DFT results

compound	space group	case	functional	result	measured
C$_{2}$H$_{2}$I$_{2}$	P2$_{1}$/c, #14	-	r2SCAN+rVV10	density 3.73 g/cm³; energy above competing phases 346 meV/atom; cohesive energy 3.59 eV/atom	-
MgBeBr$_{4}$	C2/m, #12	-	r2SCAN+rVV10	lowest optical vibration 43 cm⁻¹; highest vibration at Γ, with the longitudinal shift 560 cm⁻¹; total width of the hyperbolic ranges 177 cm⁻¹	-
MgAl$_{3}$Ge	P4/nmm, #129	-	r2SCAN meta-GGA	volume 17.5 Å³/atom	-
RbVB$_{2}$O$_{6}$	Pna2$_{1}$, #33	-	r2SCAN meta-GGA	volume 13.2 Å³/atom	-
Sn$_{5}$P$_{3}$F$_{2}$	R-3m, #166	-	r2SCAN meta-GGA	energy of formation -0.61 eV/atom	-
Nb$_{3}$Ir	Pm-3n, #223	-	DFT-LDA	volume 16.4 Å³/atom	volume = 16.89 Å³/atom (diffraction)
CdZnGe2P4	I-4	-	HSE06 hybrid DFT	energy of formation -0.21 eV/atom	-
La3Al	Pm-3m	-	DFT (PBEsol)	net moment 0.00 μB/atom	-
Sc$_{3}$Rh$_{4}$In	Im-3m, #229	-	r2SCAN meta-GGA	density 8.39 g/cm³; cohesive energy 5.54 eV/atom; states at Fermi level 0.234 per eV per atom	-
ThPd2B2C	I4/mmm	-	r2SCAN meta-GGA	energy of formation -0.55 eV/atom	-
BeB2S4	P42/m	-	r2SCAN meta-GGA	net moment 0.00 μB/atom	-
RbNi$_{2}$CoO$_{6}$	P-31m, #162	temperature: 300	r2SCAN+U	free path beyond which half of the heat is carried at 300 K by the Boltzmann equation in r2SCAN+U 49.1 nm	-
Bi2GeTe4	R-3m	start: r²SCAN	GW (G0W0 from r2SCAN)	theoretical band gap 0.96 eV	band gap = 0.19 eV (trigonal)
Th$_{4}$Si$_{3}$Te$_{2}$	P-6m2, #187	-	r2SCAN meta-GGA	density 8.57 g/cm³; energy above competing phases 65 meV/atom; cohesive energy 5.70 eV/atom; states at Fermi level 0.62 per eV per atom	-
La3Te4Br	Pnma	-	r2SCAN meta-GGA	energy of formation -1.88 eV/atom	-
HoZrN$_{2}$	R-3m, #166	-	derived from VASP (r2SCAN) and from harmonic phonons (PBEsol)	harmonic heat capacity per volume at 298 K by PBEsol 2.57 MJ/(m³·K)	-